DFT results

1. cubic ordered Ta0.5Nb0.5Co3 in Fm-3m, #225, +3% (110) biaxial strain: r²SCAN ρ(300 K) 12.5 micro-ohm cm
2. Hf2Ir in I4/mmm: GGA-PBEsol ρ(300 K) 28.1 micro-ohm cm
3. tetragonal Ti2Ag in I4/mmm, #139: r²SCAN ρ(300 K) 21.6 micro-ohm cm
4. rhombohedral Sc2GeTe in R3m, #160: GGA-PBEsol ρ(300 K) 32.5 micro-ohm cm
5. Y4CNS2 in P2/m: r²SCAN ρ(300 K) 21.1 micro-ohm cm
6. monoclinic TaB3 in C2/m, #12: GGA-PBEsol ρ(300 K) 16.8 micro-ohm cm
7. tetragonal SrCuSi3 in I4mm, #107: GGA-PBEsol ρ(300 K) 13.8 micro-ohm cm
8. orthorhombic Y2Ir2Cu in Immm, #71: GGA-PBEsol ρ(300 K) 34.5 micro-ohm cm
9. rhombohedral Sc2PC in R-3m, #166, using the Sc2PO cell parameters: r²SCAN ρ(300 K) 14.0 micro-ohm cm
10. NbVW in Imma: r²SCAN ρ(300 K) 15.2 micro-ohm cm
11. hexagonal Sc3Pd2Zn3Si in P-62m, #189: r²SCAN ρ(300 K) 26.4 micro-ohm cm
12. Ru5TiSi4 in P4/mmm: r²SCAN ρ(300 K) 11.5 micro-ohm cm
13. trigonal GaBNSb in P3m1, #156, +2.4% (0001) biaxial strain: r²SCAN ρ(300 K) 52.0 micro-ohm cm
14. orthorhombic Y2NiCu in Amm2, #38, using the La2NiCu cell parameters: GGA-PBEsol ρ(300 K) 32.1 micro-ohm cm
15. La3ZnAl3Si2 in P-62m: GGA-PBEsol ρ(300 K) 72.3 micro-ohm cm
16. Zr2PdNi3In2 in P-4m2: GGA-PBEsol ρ(300 K) 64.9 micro-ohm cm
17. cubic BaCd4La in F-43m, #216, using the BaMg4La cell parameters: GGA-PBEsol ρ(300 K) 64.7 micro-ohm cm
18. MgZrSb in P4/nmm: GGA-PBEsol ρ(300 K) 11.7 micro-ohm cm
19. Ti2AgAl3 in P3m1: GGA-PBEsol ρ(300 K) 58.1 micro-ohm cm
20. orthorhombic TaNb2Mo in Immm, #71: r²SCAN ρ(300 K) 14.0 micro-ohm cm
21. orthorhombic HfGaAl in Imma, #74: r²SCAN ρ(300 K) 27.3 micro-ohm cm
22. rutile-type ruthenia, +3% (110) biaxial strain: r²SCAN ρ(300 K) 32.8 micro-ohm cm; vs experiment: unstrained RuO2 (P42/mnm): resistivity = 36.1 μΩ cm (single crystal, 300 K)
23. tetragonal TiZr2Si2 in P4/mbm, #127, using the TiTa2Si2 cell parameters: GGA-PBEsol ρ(300 K) 30.2 micro-ohm cm
24. cubic MgScIrNi in F-43m, #216: r²SCAN ρ(300 K) 7.7 micro-ohm cm
25. cubic RuNi3Si8 in Pm-3m, #221: r²SCAN ρ(300 K) 15.0 micro-ohm cm
26. tetragonal Hf2ZrC2N in I4mm, #107: r²SCAN ρ(300 K) 14.1 micro-ohm cm
27. trigonal TiMoCN in P-3m1, #164: r²SCAN ρ(300 K) 48.6 micro-ohm cm
28. orthorhombic ordered Hf0.5Zr0.5Si in Amm2, #38, using the HfZrGa2 cell parameters: r²SCAN ρ(300 K) 21.2 micro-ohm cm
29. orthorhombic ordered Nb0.5Ta0.5W0.5Mo0.5 in Pmmm, #47: r²SCAN ρ(300 K) 4.9 micro-ohm cm
30. tetragonal In3N2As in I-4m2, #119: GGA-PBEsol (remark: doubtful) ρ(300 K) 133.1 micro-ohm cm
31. tetragonal Ru2Cu in I4/mmm, #139: GGA-PBEsol ρ(300 K) 6.8 micro-ohm cm
32. MgTaZn2 in Fm-3m: GGA-PBEsol (remark: doubtful: two programs disagree under PBEsol) ρ(300 K) 33.0 micro-ohm cm